Computed values

formula; symmetry; system; theory; remark; cell volume per atom [Å3/atom]; lab value
aluminium selenide; P-3m1; +2.4% axial strain in the [1-100] direction; PBE+D3(BJ); -; 22; unstrained Al2Se3 (Cc): volume 24.63 Å³/atom (diffraction)
Co3S4; Fd-3m; -; RPBE; -; 15; volume 14.91 Å³/atom (diffraction)
W3MoS8; P-6m2; (0001) biaxial strain, ε = +2.4%; PET-OMat-S+D3(BJ) (machine-learned potential); -; 18; -
Ag2O3; Fdd2; -1.5% uniaxial strain along [001]; PET-MAD-S 1.6 (machine-learned potential); -; 12; unstrained Ag2O3 (Fdd2): volume 12.36 Å³/atom (diffraction)
MnZn3; Pm-3m; -; PBEsol; not the ground state; 13; volume 14.38 Å³/atom (diffraction)
Mn2AgAl; P4/mmm; ferromagnetic (100) sheets with alternating magnetization; LDA; -; 13; -
KNbO3; Pm-3m; +1.5% biaxial strain in the (001) plane; LAK; -; 14; unstrained KNbO3 (P4mm): volume 12.98 Å³/atom (diffraction)
Ta2CN; P4/nmm; (100) biaxial strain, ε = +2%; PBE; -; 11; -
Li4H4SeSO10; P1; -1% axial strain in the [100] direction; PBEsol; -; 11; -
LuTiNbAl; Pmm2; -; PET-MAD-S 1.6 (machine-learned potential); -; 19; -
CdSnO2; P4mm; at 4.5 GPa; rev-vdW-DF2; -; 15; -
HfMo5N6; C2/m; -; PBEsol; -; 10; -
LaTiNO2; Pmma; at 5 GPa; MACE-MPA-0 (machine-learned potential); -; 12; -
wurtzite aluminum antimonide; P6_3mc; -; revPBE+D3(BJ); -; 28; AlSb (F-43m): volume 28.86 Å³/atom (diffraction)
BaPbTi2O6; Pmm2; -1% uniaxial strain along [001]; PBEsol; -; 13; -
Sn3S5Se; P3m1; -; PBE+D3(BJ); -; 23; -
AlCu; P4/mmm; -; r2SCAN; doubtful: it relaxed to a cell whose proportions differ from the given one's by over 8%; 13; AlCu (C2/m): volume 14.03 Å³/atom (diffraction)
Ta5NbN6; R3; -; PBEsol; -; 13; -
BaSrHfNbO6; Pmmm; -; MACE-MPA-0 (machine-learned potential); -; 14; -
B5N3Sb2; R3m; -; PET-MAD-S 1.6 (machine-learned potential); -; 11; -
MgPd3; Cmmm; -; PBE; -; 16; -
NiAl2In; P2/m; (001) biaxial strain, ε = -1.2%; PBE; -; 17; -
cubic STO; -; (001) biaxial strain, ε = +0.8%; rigid-ion Morse (force field); -; 12; unstrained SrTiO3 (Pm-3m): volume 11.91 Å³/atom (diffraction)
wurtzite ZnS; P63mc; -; PBE+D3(BJ); -; 20; volume 19.81 Å³/atom (diffraction)
C15 TaV2; -; -1% axial strain in the [001] direction; r2SCAN+D3(BJ)+SOC; -; 15; unstrained TaV2 (Fd-3m): volume 15.29 Å³/atom (diffraction)
ZnSe; P4/nmm; -; r2SCAN+D3(BJ); -; 22; ZnSe (F-43m): volume 22.76 Å³/atom (diffraction)
Al2AsSb; P4/mmm; under an applied pressure of 1 GPa; TPSS; -; 21; -
vacancy-ordered double perovskite cesium hexachlorotungstate(IV); -; -; BLYP; -; 35; volume 29.87 Å³/atom (293 K, diffraction)
Ga3AlAs4; Cm; (010) biaxial strain, ε = -4.5%; LDA; -; 21; -
trinickel boride; Pnma; -2.4% axial strain in the [010] direction; r2SCAN; -; 9; unstrained Ni3B (Pnma): volume 9.48 Å³/atom (293 K, diffraction)
GaAlP2; P-4m2; -1.2% biaxial strain in the (110) plane; GFN1-xTB (tight binding); -; 22; -
InGaAl2As2Sb2; Pm; +1.2% biaxial strain in the (001) plane; r2SCAN; -; 28; -